{"formula": "rhombohedral GaS", "sg": "#166", "case": "substitutional Te impurity at the Ga site, substitution level 1/14", "xc": "r2SCAN+D3(BJ)", "net spin magnetic moment per cell [μB]": 1, "largest local magnetic moment (spin contribution) [μB]": 0.311}
{"formula": "rhombohedral Cd4MgTe5", "sg": "#160", "case": "substitutional S impurity at the Te site (site 5 of 5), substitution level 1/20", "xc": "r2SCAN+D3(BJ)", "theoretical largest eigenvalue gap in the neighborhood of the Fermi level [eV]": 1.242, "theoretical energy separation between the highest filled and lowest empty states [eV]": 1.242}
{"formula": "alpha-BiSeO3Cl", "case": "neutral interstitial O, 24 atoms per supercell", "xc": "HSE06", "greatest distance moved by any host atom [Å]": 0.957}
{"formula": "tetragonal Zn4CaSi3", "sg": "#123", "case": "neutral missing Ca atom, 32-atom cell, chemical potentials of the pure elements", "xc": "PET-OMat-S (machine-learned potential)", "E_f [eV]": 2.3}
{"formula": "hexagonal Al2Ni3Ca", "sg": "#191", "case": "neutral Al on the Ni site, 36-atom cell, chemical potentials of the pure elements", "xc": "PBEsol", "E_f [eV]": 0.7}
{"formula": "orthorhombic CoIr3", "sg": "#44", "xc": "PBEsol", "average DOS within approximately ±0.4 eV of the Fermi level [states/eV per atom]": 1.136, "spin polarization around the Fermi energy [%]": -0.43, "largest local magnetic moment (spin contribution) [μB]": 1.777}
{"formula": "orthorhombic SnSr2O4", "sg": "#64", "case": "substitutional Ta impurity at the Sn site, substitution level 1/4", "xc": "HSE06", "theoretical largest eigenvalue gap in the neighborhood of the Fermi level [eV]": 4.390, "theoretical energy separation between the highest filled and lowest empty states [eV]": 0.000, "measured": "undoped SnSr2O4 (Cmce): optical gap 4.6 eV (roughly, at an unstated temperature, by optical absorption)"}
{"formula": "trigonal W2Nb2S5Te3", "sg": "#156", "case": "neutral S on the Te site (site 2 of 3), 36 atoms per supercell", "xc": "HSE06+D3(BJ)", "average DOS within approximately ±0.4 eV of the Fermi level [states/eV per atom]": 0.353}
{"formula": "La2Au3ZnGa4", "sg": "P-4m2", "case": "neutral La-on-Au antisite (4-fold site), 30-atom cell, from the pure elements", "xc": "PET-OMAD-S (machine-learned potential)", "E_f [eV]": 1.2}
{"formula": "orthorhombic SrPb3O4", "sg": "#65", "xc": "MACE-MPA-0 (machine-learned potential)", "heat of formation [eV per atom]": -1.5}
{"formula": "Ir2Co3Ag", "sg": "P3m1", "case": "(11-20) surface, 5.3 Å film", "xc": "HSE06", "largest local magnetic moment (spin contribution) [μB]": 2.239}
{"formula": "chalcopyrite MgSiP2", "case": "substitutional Ir impurity at the Mg site, substitution level 1/10", "xc": "WC", "remark": "doubtful: it includes the strain energy of another functional's geometry", "substitution energy [eV]": 1.9}
{"formula": "monoclinic Sn4CuAu2Co", "sg": "#10", "case": "substitutional Pt impurity at the Cu site, substitution level 1/4", "xc": "r2SCAN", "average DOS within approximately ±0.4 eV of the Fermi level [states/eV per atom]": 0.452}
{"formula": "tetragonal Sn2AlMgSr", "sg": "#119", "xc": "vdW-DF-C09", "average DOS within approximately ±0.4 eV of the Fermi level [states/eV per atom]": 0.351}
{"formula": "ScHCl", "sg": "R-3m", "case": "neutral H vacancy, 24-atom cell", "xc": "r2SCAN+D3(BJ)", "mean outward relaxation of the nearest neighbours around the defect [Å]": -0.037, "greatest distance moved by any host atom [Å]": 0.039}
{"formula": "orthorhombic Ni2SrSi(100) surface", "sg": "#59", "case": "t_film = 4.0 Å", "xc": "r2SCAN", "surface energy σ [J/m^2]": 1.3}
{"formula": "hexagonal PtRu4", "sg": "#194", "case": "substitutional Au impurity at the Pt site, dopant: Au, 25%", "xc": "LDA", "average DOS within approximately ±0.4 eV of the Fermi level [states/eV per atom]": 0.939}
{"formula": "tetragonal Ag3Sc2", "sg": "#139", "case": "substitutional Cu impurity at the Ag site (next to 9 Ag and 5 Sc), substitution level 1/15", "xc": "MACE-MPA-0 (machine-learned potential)", "substitution energy [eV]": 0.2}
{"formula": "monoclinic Zn6CdO7", "sg": "#5", "case": "neutral H in an interstitial position, 28 atoms per supercell", "xc": "r2SCAN", "greatest distance moved by any host atom [Å]": 0.293}
{"formula": "hexagonal Al2Fe3Ge", "sg": "#194", "xc": "r2SCAN+rVV10", "average DOS within approximately ±0.4 eV of the Fermi level [states/eV per atom]": 0.471, "spin polarization around the Fermi energy [%]": -15.67, "largest local magnetic moment (spin contribution) [μB]": 2.095}
{"formula": "LiCdInSe3", "sg": "Cm", "xc": "PBEsol", "theoretical band-gap energy [eV]": 1.0}
{"formula": "hexagonal RhV3Nb2", "sg": "#194", "xc": "PET-OMat-S (machine-learned potential)", "single-crystal elastic constant C44 [GPa]": 60.12, "Hill-averaged Poisson ratio": 0.345}
{"formula": "tetragonal AlZn2SrSi(100) surface", "sg": "#107", "case": "t_film = 8.5 Å", "xc": "SG4", "work function Φ [eV]": 3.5}
{"formula": "InAl2NAs2", "sg": "P3m1", "case": "(11-20) surface, 9.6 Å film", "xc": "TASK", "electron affinity (EA) [eV]": 4.0}
{"formula": "orthorhombic C2N2H5Cl", "sg": "#36", "case": "sheet, layer count 2", "xc": "HSE06+D3", "thickness between the outermost atoms [Å]": 8.056, "average layer-to-layer distance [Å]": 5.228}
{"formula": "trigonal Hf2ZrSe6", "sg": "#162", "xc": "r2SCAN+D3(BJ)", "lattice constant a [Å]": 6.508, "lattice parameter c [Å]": 6.190, "ρ_calc [g cm⁻³]": 6.743, "avg. NN distance rNN [Å]": 2.666, "mean Se–neighbor distance (3 nearest neighbors) [Å]": 2.671}
{"formula": "hexagonal NbN", "sg": "#189", "case": "neutral missing N atom, 36 atoms per supercell", "xc": "LDA", "average DOS within approximately ±0.4 eV of the Fermi level [states/eV per atom]": 0.255}
{"formula": "tetragonal Al7Cu", "sg": "#123", "case": "neutral missing Al atom (site 1 of 4), in the aluminum-rich limit, using a cell of 32 atoms", "xc": "HSE06", "remark": "doubtful: it includes the strain energy of another functional's geometry", "E_f [eV]": 0.7}
{"formula": "orthorhombic AlIn2Sb3(010) surface", "sg": "#59", "case": "t_film = 11.7 Å", "xc": "PBEsol", "avg. NN distance rNN [Å]": 2.890, "slab thickness d between the centres of the outermost atoms [Å]": 9.293, "minimum distance between any two atoms [Å]": 2.757}
{"formula": "wurtz-stannite Cu2MgSiS4", "xc": "r2SCANh", "theoretical largest eigenvalue gap in the neighborhood of the Fermi level [eV]": 2.922, "theoretical energy separation between the highest filled and lowest empty states [eV]": 2.922, "measured": "band gap 3.2 eV (powder, UV/Vis/NIR diffuse reflectance)"}
{"formula": "Zr2PtSi2", "sg": "C2/m", "case": "Ti substituting for Zr, 1 in 14", "xc": "PBEsol", "remark": "doubtful: it relaxed to a cell whose proportions differ from the given one's by over 8%", "substitution energy [eV]": 0.7}
{"formula": "tetragonal AlAu", "sg": "#129", "case": "neutral missing Au atom, in the aluminum-rich limit, using a cell of 32 atoms", "xc": "r2SCAN", "E_f [eV]": 0.5}